We ran PBE+D3 on Bi2Te (P-3m1, no. 164) (+1.5% biaxial strain in the (0001) plane) and found that its total energy per atom referenced to zero strain is 1.528 meV per atom and its half-trace of the in-plane stress tensor (compression negative) is 0.547 GPa. We ran EAM (force field) on CuAl2 (P-3m1) (remark: doubtful: it relaxed to a cell whose proportions differ from the given one's by over 8%) and found that its average volume per atom is 15 A^3/atom. In experiments on CuAl2 (I4/mcm), the volume is 14.96 Å³/atom (diffraction). When B2 CdAu (+1% biaxial strain in the (110) plane) is calculated with r²SCAN, the average volume per atom is 19 A^3/atom. Experimentally, unstrained CdAu (Pm-3m) has a volume of 18.30 Å³/atom (diffraction). When GaFe3Zr2 (P63/mmc, no. 194) is calculated with GGA-PBE, the heat of formation is -0.4 eV per atom. When Ta2NbN3 (P-6m2) is calculated with GGA-PBE, the heat of formation is -1.0 eV per atom. We ran SevenNet-0 (machine-learned potential) on KNaO (F-43m, no. 216) and found that its heat of formation is -1.1 eV per atom. When TaNbC2 (Ama2) is calculated with DFT-LDA (remark: doubtful: it includes the strain energy of another functional's geometry), the heat of formation is -0.2 eV per atom. We ran GGA-PBEsol on SnGePb6 (P-42m, no. 111) (+0.75% biaxial strain in the (001) plane) and found that its density of states within about 0.2 eV of the Fermi energy is 0.261 states/eV per atom. We ran WC on a sheet of Sn2CO2 and found that its IP is 7.2 eV. When rock-salt tin antimonide (+1.6% biaxial strain in the (001) plane) is calculated with GGA-PBEsol, the average volume per atom is 29 A^3/atom. Experiment gives unstrained SnSb (Fm-3m) a volume of 28.79 Å³/atom (diffraction). We ran HSEsol on monoclinic silver carbonate and found that its calculated VBM–CBM gap is 1.8 eV. Measurements on it find a band gap of 2.5 eV (monoclinic). We ran r²SCAN on NbFePb2O6 (P4/mmm, no. 123) (+1.6% biaxial strain in the (001) plane) and found that its out-of-plane strain ε⊥ for the (001) orientation is -1.336 %.